compound; space group; case; method; remark; result; experimental value
PdNiGeSi; Pm; -2% uniaxial strain along [100]; DFT (PBEsol); -; "near-Fermi-level density of states (DOS, window half-width ≈ 0.4 eV) 0.284 states/eV per atom; strain energy per atom 2.541 meV per atom; uniaxial stress (tension positive) -2.956 GPa"; -
HfNbC2; Imma, no. 74; -; BLYP; -; near-Fermi-level density of states (DOS, window half-width ≈ 0.4 eV) 0.306 states/eV per atom; -
Ta3WC4; P-1, no. 2; C2/m ordering, 42% unlike pairs; RPBE; -; near-Fermi-level density of states (DOS, window half-width ≈ 0.4 eV) 0.330 states/eV per atom; -
SrRuO3; Pnma, no. 62; -; DFT (PBE); -; "near-Fermi-level density of states (DOS, window half-width ≈ 0.4 eV) 0.466 states/eV per atom; spin polarization near EF -32.76 %; max. atomic spin moment ms 1.365 μ_B"; ordered moment 1.4 μB (for Ru, neutron powder diffraction)
Mn2PI; Cm, no. 8; -; DFT-LDA; -; "near-Fermi-level density of states (DOS, window half-width ≈ 0.4 eV) 0.880 states/eV per atom; max. atomic spin moment ms 2.581 μ_B"; -
WNb3Se7Te; P3m1, no. 156; biaxially strained by +0.75% in the (0001) plane; PBE+D3(BJ); doubtful; near-Fermi-level density of states (DOS, window half-width ≈ 0.4 eV) 0.593 states/eV per atom; -
NbWMo2S8; Pmm2; -; PBE+D3(BJ); doubtful; near-Fermi-level density of states (DOS, window half-width ≈ 0.4 eV) 0.240 states/eV per atom; -
Ga; -; sheet; DFT-LDA; -; near-Fermi-level density of states (DOS, window half-width ≈ 0.4 eV) 0.390 states/eV per atom; -
AlInB2Sb4; P-4m2, no. 115; biaxially strained by -1% in the (110) plane; DFT (PBE); -; "near-Fermi-level density of states (DOS, window half-width ≈ 0.4 eV) 0.130 states/eV per atom; strain energy per atom 1.547 meV per atom; average in-plane normal stress (+ tensile, − compressive) -1.014 GPa"; -
NbW3S8; Pmm2; +1.5% shear strain between [100] and [001]; GFN1-xTB (tight binding); -; "near-Fermi-level density of states (DOS, window half-width ≈ 0.4 eV) 0.310 states/eV per atom; strain energy per atom 0.788 meV per atom; tangential stress 0.995 GPa"; -
Pb4Mn4PAs3; Pmm2, no. 25; -; DFT (PBEsol); -; "near-Fermi-level density of states (DOS, window half-width ≈ 0.4 eV) 0.697 states/eV per atom; max. atomic spin moment ms 2.567 μ_B"; -
HfZr5N6; C2/m; +2% biaxial strain in the (100) plane; DFT (PBEsol); -; "near-Fermi-level density of states (DOS, window half-width ≈ 0.4 eV) 0.314 states/eV per atom; strain energy per atom 15.60 meV per atom; average in-plane normal stress (+ tensile, − compressive) 10.03 GPa"; -
InBPAs; Pm, no. 6; -; DFT-LDA; -; near-Fermi-level density of states (DOS, window half-width ≈ 0.4 eV) 0.094 states/eV per atom; -
ordered W0.25Mo0.75N; P63mc, no. 186; -; WC; -; near-Fermi-level density of states (DOS, window half-width ≈ 0.4 eV) 0.394 states/eV per atom; -
NiAg4; C2/m, no. 12; -; DFT (PBEsol); -; near-Fermi-level density of states (DOS, window half-width ≈ 0.4 eV) 0.525 states/eV per atom; -
AuBi; P3m1; on the lattice of AuIn; DFT-LDA; -; near-Fermi-level density of states (DOS, window half-width ≈ 0.4 eV) 0.463 states/eV per atom; -
LuSbP; C2, no. 5; at the lattice parameters of LuSbAs; vdW-DF-cx; -; near-Fermi-level density of states (DOS, window half-width ≈ 0.4 eV) 0.287 states/eV per atom; -
TaMo3S5Te3; Pm, no. 6; biaxially strained by -1.2% in the (001) plane; optB88-vdW; -; near-Fermi-level density of states (DOS, window half-width ≈ 0.4 eV) 0.294 states/eV per atom; -
AuAgSn2; P3m1, no. 156; -; optB88-vdW; -; near-Fermi-level density of states (DOS, window half-width ≈ 0.4 eV) 0.361 states/eV per atom; -
CsCl-type MgAu; -; -; MS2; -; near-Fermi-level density of states (DOS, window half-width ≈ 0.4 eV) 0.273 states/eV per atom; -
Sn4SSe6Te; Pm; -; DFT-LDA; -; near-Fermi-level density of states (DOS, window half-width ≈ 0.4 eV) 0.221 states/eV per atom; -
PdSe2; Pa-3; +1.6% biaxial strain in the (111) plane, other dimensions held; r²SCAN+rVV10; -; near-Fermi-level density of states (DOS, window half-width ≈ 0.4 eV) 0.559 states/eV per atom; -
Mo2Cr2CN3; P-6m2, no. 187; P-6m2 ordering, 15% unlike pairs; DFT (PBEsol); -; "near-Fermi-level density of states (DOS, window half-width ≈ 0.4 eV) 0.528 states/eV per atom; configurational energy (P3m1 ordering taken as zero) 17.57 meV per atom"; -
HfTiV2O8; C222, no. 21; biaxially strained by -1% in the (010) plane; DFT (PBE); -; "near-Fermi-level density of states (DOS, window half-width ≈ 0.4 eV) 0.414 states/eV per atom; spin polarization near EF 94.58 %; max. atomic spin moment ms 0.987 μ_B"; -
Co3NiSi8; Cmmm, no. 65; biaxially strained by -3% in the (001) plane; DFT (PBE); -; near-Fermi-level density of states (DOS, window half-width ≈ 0.4 eV) 0.262 states/eV per atom; -
ordered Zr0.5Ti4.5Ge3; Amm2, no. 38; +1.6% (010) biaxial strain, out-of-plane dimension fixed; DFT (PBEsol); -; "near-Fermi-level density of states (DOS, window half-width ≈ 0.4 eV) 0.758 states/eV per atom; strain energy per atom 6.496 meV per atom; average in-plane normal stress (+ tensile, − compressive) 4.802 GPa"; -
Cs2K2NCl; Pm, no. 6; at the lattice parameters of Cs2Rb2NCl; r²SCAN+rVV10; -; near-Fermi-level density of states (DOS, window half-width ≈ 0.4 eV) 0.264 states/eV per atom; -
Rh2Co3Cu3Al8; Pmm2, no. 25; -; DFT (PBEsol); -; "near-Fermi-level density of states (DOS, window half-width ≈ 0.4 eV) 0.351 states/eV per atom; spin polarization near EF 3.61 %; max. atomic spin moment ms 0.385 μ_B"; -
CuO; -; two-dimensional crystal; DFT (PBEsol); -; near-Fermi-level density of states (DOS, window half-width ≈ 0.4 eV) 0.458 states/eV per atom; -
Hf4CN2; Cccm, no. 66; -; DFT (PBE); -; near-Fermi-level density of states (DOS, window half-width ≈ 0.4 eV) 0.469 states/eV per atom; -
LiNi6In3Sb3; P-6m2; -; PBEsol+SOC; -; near-Fermi-level density of states (DOS, window half-width ≈ 0.4 eV) 0.501 states/eV per atom; -
thiospinel FeIn2S4; -; antiferromagnetic order between adjacent (001) planes; DFT (PBEsol); -; "near-Fermi-level density of states (DOS, window half-width ≈ 0.4 eV) 0.403 states/eV per atom; max. atomic spin moment ms 3.010 μ_B; ΔE relative to the FM-initialized calculation 19.15 meV per Fe atom"; -